DFT results

At the r2SCAN level, Y2Ni15Ga2 (R-3m) shows a volume of 12.6 Å³/atom.
According to r2SCAN+U, Tl2CdCoF6 (P2/m) has a volume of 15.6 Å³/atom.
At the r2SCAN level, Sr2Pd6CuSi (C2/m) shows a volume of 19.9 Å³/atom.
According to r2SCAN, SmCoSi (P4/nmm) has a volume of 18.4 Å³/atom.
At the r2SCAN+rVV10 level, RbTl2PuCl8 (P2/m) shows a volume of 30.8 Å³/atom.
At the r2SCAN level, Sr2TaN3 (Cmc21) shows a volume of 18.8 Å³/atom. Experiment gives Sr2TaN3 (C2/c) a volume of 17.68 Å³/atom (diffraction).
According to r2SCAN, Mg3In4 (I4/mmm) has a volume of 24.0 Å³/atom.
According to r2SCAN, Hf4TiCu (P4/mmm) has a volume of 19.8 Å³/atom.
At the r2SCAN level, SrAlSnH (P3m1) shows a volume of 22.4 Å³/atom.
According to r2SCAN, K2Pu(BO3)2 (R-3m) has a volume of 14.0 Å³/atom.
At the r2SCAN level, BaPd4BiAs2 (P4/mmm) shows a volume of 22.3 Å³/atom.
At the r2SCAN level, La3Ge5 (Fdd2) shows a volume of 25.1 Å³/atom.
At the r2SCAN level, CaNiCuGa (R3m) shows a volume of 18.3 Å³/atom.
According to r2SCAN, Ti2Nb6Pt (C2/m) has a volume of 17.3 Å³/atom.
According to r2SCAN, Ti4MoBi (C2/m) has a volume of 17.8 Å³/atom.
According to r2SCAN, RaGd2F8 (C2/m) has a volume of 15.0 Å³/atom.